NbP (P-6m2, hexagonal) by DFT-PBEsol (remark: doubtful) => ωp (basal plane) 1.904 eV
FePd (P-6m2, hexagonal) by DFT-PBEsol => ωp (basal plane) 6.471 eV, Drude plasma frequency for light polarized along c 5.046 eV, ρ × λ (directional average) 8.266 10⁻¹⁶ Ω m², in-plane ρλ product 7.175 10⁻¹⁶ Ω m², c-axis resistivity–mean free path product 11.88 10⁻¹⁶ Ω m², Hill-averaged Poisson ratio 0.331
CaAl2Ge2 (P-3m1, trigonal) by DFT-PBEsol (remark: doubtful) => ωp (basal plane) 2.227 eV, Drude plasma frequency for light polarized along c 1.533 eV
ZrCrN2 (P4/mmm, tetragonal) by DFT-PBE => ωp (basal plane) 6.134 eV, Drude plasma frequency for light polarized along c 5.428 eV, ρ × λ (directional average) 9.689 10⁻¹⁶ Ω m², in-plane ρλ product 9.218 10⁻¹⁶ Ω m², c-axis resistivity–mean free path product 10.79 10⁻¹⁶ Ω m², Hill-averaged Poisson ratio 0.233
CsCl-type CoFe by DFT-PBEsol => ωp (basal plane) 6.379 eV, Drude plasma frequency for light polarized along c 6.385 eV, in-plane ρλ product 7.143 10⁻¹⁶ Ω m², c-axis resistivity–mean free path product 7.155 10⁻¹⁶ Ω m²
GaSbTe3 (R3m, rhombohedral), in the InSbTe3 lattice by PBE+D3(BJ) (remark: doubtful) => ωp (basal plane) 2.033 eV
WC-type NbN (P-6m2, hexagonal), under 3 GPa by AM05 (remark: doubtful) => ωp (basal plane) 1.786 eV, Drude plasma frequency for light polarized along c 1.476 eV; vs expt.: NbN (Fm-3m): plasma energy 7.17 eV (film, 295 K, Drude-Lorentz fit to published optical spectra), plasma energy 9.15 eV (film, Drude-Lorentz fit to a published dielectric function)
PdNi (P-3m1, trigonal) by DFT-PBE => ωp (basal plane) 5.760 eV, Drude plasma frequency for light polarized along c 5.305 eV, ρ × λ (directional average) 6.070 10⁻¹⁶ Ω m², in-plane ρλ product 5.593 10⁻¹⁶ Ω m², c-axis resistivity–mean free path product 7.317 10⁻¹⁶ Ω m², Hill-averaged Poisson ratio 0.368